First-principles data

We ran PBEsol on Ruddlesden-Popper Sr2SnO4 (I4/mmm) (+1.6% biaxial strain in the (110) plane, other dimensions held) (remark: doubtful) and found that its hole mass (harmonic mean over directions) is 1.358 m_e. When RbC8 (Fddd) is measured, a = 4.95, c = 22.78 Å (on the paper's own axes). We ran r²SCAN on stage-1 rubidium graphite and found that its lattice constant a is 4.956 Å, its lattice constant b is 8.584 Å, its density is 2.513 g/cm³, its mean distance to the nearest neighbour is 1.621 Å, its shortest distance from Rb to its first shell of neighbours is 3.162 Å and its longest distance from Rb to its first shell of neighbours is 3.186 Å. When RhCo (P-3m1) (-1% uniaxial strain along [11-20]) is calculated with SevenNet-0 (machine-learned potential), the energy relative to the unstrained cell is 0.775 meV/atom and the uniaxial stress, positive in tension is -2.015 GPa. When N3Na3W (#9) (+1% biaxial strain in the (010) plane) is calculated with r²SCAN (remark: doubtful), the hole mass (harmonic mean over directions) is 3.166 m_e. When Bi2O6SnZn (#8) is calculated with HSE06, the computed band gap is 3.28 eV. We ran PET-OMat-S (machine-learned potential) on Sr2FeVO6 (P4/mmm) and found that its bulk modulus is 140 GPa. We ran PBEsol on BrIK6O2 (#123) and found that its computed smallest direct gap is 0.904 eV. When 2H-CuAlO2 (P63/mmc) is calculated with PBE0, the computed band gap is 4.09 eV. When a sheet of FeCrO4 is calculated with RPBE (remark: doubtful: it includes the strain energy of another functional's geometry), the formation energy is -1.29 eV per atom. When Ti3HfCN3 (R3m) (+1.5% biaxial strain in the (0001) plane) is calculated with PET-OMAD-S (machine-learned potential), the energy relative to the unstrained cell is 6.072 meV/atom and the mean in-plane stress, positive in tension is 6.547 GPa. Experimentally, unstrained FeN (F-43m) has a volume of 9.99 Å³/atom (diffraction). When gamma''-iron mononitride (-0.8% uniaxial strain along [110]) is calculated with PBEsol, the volume is 9.1 Å³ per atom. We ran SevenNet-0 (machine-learned potential) on CoNi2RuSi8 (#8) (+2% uniaxial strain along [100]) and found that its volume is 13.7 Å³ per atom. We ran PBE on GeO3Ti (#38) (remark: doubtful) and found that its mean electron effective mass is 1.63 electron masses. When W0.5Mo0.5S2 (alloy, 2H, P63/mmc) is measured, the smallest direct gap is 1.94 eV (80 K, reflectance spectroscopy). We ran rev-vdW-DF2 on ordered W0.5Mo0.5S2 (#187) and found that its computed smallest direct gap is 1.511 eV. We ran PBE on ScPb2SbO6 (Fm-3m) and found that its computed band gap is 2.69 eV. When GeRuV (#46) is calculated with PBE, the largest spin moment on one atom is 1.330 μB. When O6Sr2TiZr (#225) is calculated with PBE, the lattice constant a is 8.111 Å, the density is 5.108 g/cm³ and the mean distance to the nearest neighbour is 2.161 Å. We ran PET-OMat-S (machine-learned potential) on Si2Sn (#74) (at 3 GPa) and found that its volume is 23.7 Å³ per atom. When Sn3As4 (P63/m) is calculated with LDA, the volume is 30.6 Å³ per atom. Experiment gives unstrained GaTi3 (P63/mmc) a volume of 16.54 Å³/atom (diffraction). We ran r2SCAN+rVV10 on D019 GaTi3 (-0.75% uniaxial strain along [11-20]) and found that its volume is 16.0 Å³ per atom. We ran PBE on Fe3Co2Ni (P2/m) (+1% biaxial strain in the (100) plane) and found that its computed band gap is 0.00 eV. We ran SevenNet-l3i5 (machine-learned potential) on Mo7N8Nb (#156) (-1% uniaxial strain along [0001]) and found that its volume is 10.4 Å³ per atom. We ran optB88-vdW on Mo2NbReS8 (#44) and found that its computed smallest direct gap is 1.438 eV. We ran SevenNet-l3i5 (machine-learned potential) on NaCl-type calcium selenide and found that its volume is 26.6 Å³ per atom. When Ga3AlP4 (Cm) (-1% biaxial strain in the (010) plane) is calculated with PBEsol, the hole mass (harmonic mean over directions) is 0.251 m_e, the energy relative to the unstrained cell is 2.460 meV/atom and the mean in-plane stress, positive in tension is -1.859 GPa. We ran PBE on Ge3Hf3N8 (#146) and found that its volume is 13.6 Å³ per atom. When CoFeMnNi5 (#25) is calculated with PBEsol, the lattice constant a is 3.478 Å, the lattice constant b is 3.530 Å, the lattice constant c is 6.970 Å, the density is 8.987 g/cm³, the mean distance to the nearest neighbour is 2.449 Å and the shortest distance from Mn to its first shell of neighbours is 2.478 Å. When cubic cadmium sulfide (#216) (-1% biaxial strain in the (110) plane) is calculated with PET-OMAD-S (machine-learned potential), the energy relative to the unstrained cell is 1.259 meV/atom and the mean in-plane stress, positive in tension is -0.825 GPa. When unstrained CaNb2O6 (Pbcn) is measured, the volume is 12.41 Å³/atom (diffraction). When calcium metaniobate (#136) (-1.2% biaxial strain in the (001) plane) is calculated with r²SCAN, the volume is 12.4 Å³ per atom. We ran r²SCAN on Hg3Zn3STe5 (P3m1) and found that its lattice constant a is 4.396 Å, its lattice constant c is 21.80 Å, its density is 6.681 g/cm³ and its mean distance to the nearest neighbour is 2.649 Å. When Mg3S3Se4Zn4 (#44) (-4.5% biaxial strain in the (001) plane) is calculated with PBEsol, the hole mass (harmonic mean over directions) is 0.427 m_e, the energy relative to the unstrained cell is 21.53 meV/atom and the mean in-plane stress, positive in tension is -3.515 GPa. When Cr2F6KTl (#225) (+3% biaxial strain in the (001) plane) is calculated with PBEsol, the net magnetic moment is 0.80 μB per atom.